Computed values

Q: What does DFT (r2SCAN) give for Hf2TiW3C2 (P3m1) (+2.25% biaxial strain in the (0001) plane)?
A: The a-axis length is 3.118 Å, the unit-cell edge length c is 14.57 Å, the density is 13.27 g/cc, the mean distance to the closest neighbouring atom is 2.369 Å, the d$_{min}$(W–first shell) is 2.141 Å and the longest W–neighbour distance in the first coordination sphere is 2.153 Å.

Task: estimate the DFT (r2SCAN) result for SRO (Imma) ((010) in-plane biaxial strain of +2%).
Answer: a-axis length 5.645 Å, b 7.735 Å, unit-cell edge length c 5.743 Å, density 6.269 g/cc, mean distance to the closest neighbouring atom 2.103 Å and d$_{min}$(Ru–first shell) 1.969 Å
When unstrained SrRuO3 (orthorhombic, Pnma) is measured, the density is 6.484 g/cm³.

Q: What does DFT (r2SCAN) give for Mg$_3$GaSn$_4$ intermetallic (Pmmm) ((001) in-plane biaxial strain of -1%)?
A: The a-axis length is 4.268 Å, the b is 4.457 Å, the unit-cell edge length c is 9.689 Å, the density is 5.563 g/cc, the mean distance to the closest neighbouring atom is 3.086 Å and the d$_{min}$(Ga–first shell) is 3.086 Å.

Q: What does r2SCAN+rVV10 give for MoSe2 (P-6m2) (at 2 GPa)?
A: The a-axis length is 3.286 Å, the unit-cell edge length c is 19.66 Å, the density is 6.883 g/cc and the mean distance to the closest neighbouring atom is 2.522 Å.
In the lab, MoSe2 (2H, P63/mmc) at ambient pressure shows a density of 6.9 g/cm³.

Task: estimate the DFT (r2SCAN) result for CaCoIn intermetallic (Pnma).
Answer: a-axis length 7.213 Å, b 4.307 Å, unit-cell edge length c 7.978 Å, density 5.731 g/cc, mean distance to the closest neighbouring atom 2.776 Å and d$_{min}$(Ca–first shell) 3.014 Å

Task: estimate the DFT (r2SCAN) result for PdInSn intermetallic (R3m).
Answer: a-axis length 3.384 Å, unit-cell edge length c 19.69 Å, density 8.672 g/cc and mean distance to the closest neighbouring atom 2.767 Å

Q: What does DFT (r2SCAN) give for strontium zirconium iridium oxide (Sr2ZrIrO6) (C2/m, No. 12)?
A: The a-axis length is 9.844 Å, the b is 5.677 Å, the unit-cell edge length c is 5.738 Å, the density is 7.054 g/cc, the mean distance to the closest neighbouring atom is 2.116 Å and the interaxial angle β in the conventional cell is 125.5 degrees.

Task: estimate the hybrid DFT (HSE06) result for calcium zirconate (P4/mbm).
Answer: a-axis length 5.658 Å, unit-cell edge length c 4.116 Å, density 4.519 g/cc and mean distance to the closest neighbouring atom 2.156 Å
In experiments on CaZrO3 (perovskite type, Pnma), the density is 4.621 g/cm³ (X-ray cell volume).

Q: What does rVV10 give for NbVS4 (C2/m)?
A: The a-axis length is 24.57 Å, the b is 3.313 Å, the unit-cell edge length c is 5.721 Å, the density is 3.989 g/cc, the mean distance to the closest neighbouring atom is 2.427 Å and the interaxial angle β in the conventional cell is 103.4 degrees.

Q: What does DFT (r2SCAN) give for NiCu$_6$Al intermetallic (P4/mmm)?
A: The a-axis length is 3.600 Å, the unit-cell edge length c is 7.142 Å, the density is 8.379 g/cc and the mean distance to the closest neighbouring atom is 2.516 Å.

Task: estimate the DFT (r2SCAN) result for laitakarite (Bi4Se3) (R-3m).
Answer: a-axis length 4.281 Å, unit-cell edge length c 41.94 Å, density 8.026 g/cc and mean distance to the closest neighbouring atom 2.956 Å
As measured, Bi4Se3 (R-3m) has a = 4.27, c = 40 Å (diffraction).

Task: estimate the r2SCAN+D3(BJ) result for C$_{18}$H$_8$N$_4$O$_2$ (C2/m) (pressurized to 4 GPa).
Answer: a-axis length 9.908 Å, b 15.59 Å, unit-cell edge length c 3.435 Å, density 1.955 g/cc, mean distance to the closest neighbouring atom 1.198 Å and d$_{min}$(H–first shell) 1.080 Å
As measured, C18H8N4O2 (C2/m) has a = 10.591, b = 16.035, c = 3.802 Å (296 K, X-ray diffraction, on the paper's own axes).

Task: estimate the DFT-PBEsol result for VPtAl (P63/mmc) (no spin).
Answer: a-axis length 4.353 Å, unit-cell edge length c 5.154 Å, density 10.72 g/cc and mean distance to the closest neighbouring atom 2.534 Å

Q: What does DFT (r2SCAN) give for ScPd$_4$ZnGa$_2$ intermetallic (P4/mmm) (P4/mmm ordering, 100% unlike pairs)?
A: The a-axis length is 4.445 Å, the unit-cell edge length c is 6.117 Å, the density is 9.281 g/cc and the mean distance to the closest neighbouring atom is 2.679 Å.

Task: estimate the DFT (r2SCAN) result for Ni$_2$AgCu$_5$ intermetallic (Pmm2) (under uniaxial strain of -3% in the [100] direction).
Answer: a-axis length 2.521 Å, b 3.577 Å, unit-cell edge length c 10.45 Å, density 9.566 g/cc, mean distance to the closest neighbouring atom 2.483 Å and d$_{min}$(Ag–first shell) 2.521 Å

Q: What does hybrid DFT (HSE06) give for Pb$_2$HfTiO$_6$ (lead hafnium titanium oxide) (I4/mmm)?
A: The a-axis length is 5.691 Å, the unit-cell edge length c is 8.047 Å, the density is 9.389 g/cc and the mean distance to the closest neighbouring atom is 2.144 Å.